Calculated properties

Q: What does r²SCAN give for intermetallic TiNb<sub>2</sub>WCo<sub>2</sub> in I4mm (+1.5% equibiaxial strain in (001))?
A: The average volume per atom is 15.0 Å3/atom.

Task: estimate the PBEsol result for alpha-Y<sub>2</sub>Si<sub>2</sub>O<sub>7</sub> (uniaxial strain ε = -1% along [001]).
Answer: average volume per atom 11.8 Å3/atom
As measured, unstrained Y2Si2O7 (P-1) has a volume of 11.89 Å³/atom (diffraction).